Ca2AgBiSe4 (P2/m) | LDA (remark: doubtful) | average electron effective mass: 0.23 m_0
RuSi$_{2}$Ti$_{2}$ (P4/mbm, tetragonal), -1.6% uniaxial deformation along [100] | revTPSS | average DOS within approximately ±0.2 eV of the Fermi level: 0.577 states/eV per atom
AgCl$_{6}$CoK$_{2}$ (P-3m1, trigonal) | r²SCAN | formation energy per atom: -1.35 eV per atom
Pt$_{4}$S$_{7}$Se$_{3}$Ta (P3m1, trigonal), strained +4.5% in shear between [1-100] and [0001] | r2SCAN+D3(BJ) | average distance from each atom to its closest neighbor: 2.430 Å | shortest bond length from Se to its first coordination sphere: 2.470 Å | maximum first-shell bond length around selenium: 2.617 Å
C$_{2}$Cl$_{16}$Si$_{6}$ (P-1, triclinic) | r2SCAN+D3(BJ) | lowest optical phonon frequency at Γ (imaginary shown as negative): 28.40 cm-1
Sc$_{2}$Se$_{2}$Te (Immm, orthorhombic) | LDA (remark: without LO-TO splitting) | highest-frequency Γ mode without LO–TO splitting: 258 cm-1
C8O4Se2 (Pnnm), at 2 GPa | r2SCAN+D3(BJ) | lattice parameter a: 3.781 Å | unit-cell parameter b: 8.694 Å | lattice constant c: 11.38 Å | mass density: 2.824 g/cm³ | average distance from each atom to its closest neighbor: 1.348 Å | shortest bond length from C to its first coordination sphere: 1.201 Å; vs measured: C8O4Se2 (Pnnm): a = 4.155, b = 8.943, c = 11.601 Å (crystal structure determination, on the paper's own axes)
Ca$_{2}$In$_{3}$MgNi$_{4}$ (P-4m2, tetragonal) | r²SCAN | computed band gap: 0.00 eV
LaNaO$_{6}$Zr$_{2}$ (R3, rhombohedral) | PBEsol | computed smallest valence-to-conduction band gap at the same k-point: 4.029 eV
NbCo3NiAg (R3m) | r²SCAN | volume: 12.8 A^3/atom
CoCu$_{2}$S$_{4}$Sn (Fmm2, orthorhombic) | PBEsol | volume: 18.6 A^3/atom; vs measured: CoCu2S4Sn (I-42m): volume = 19.63 Å³/atom (diffraction)
Ru3Ge (Fm-3m) | HSE06 | average DOS within approximately ±0.2 eV of the Fermi level: 0.393 states/eV per atom | spin polarization ratio near the Fermi energy: 72.30 % | max. atomic spin moment m$_{s}$: 2.224 μB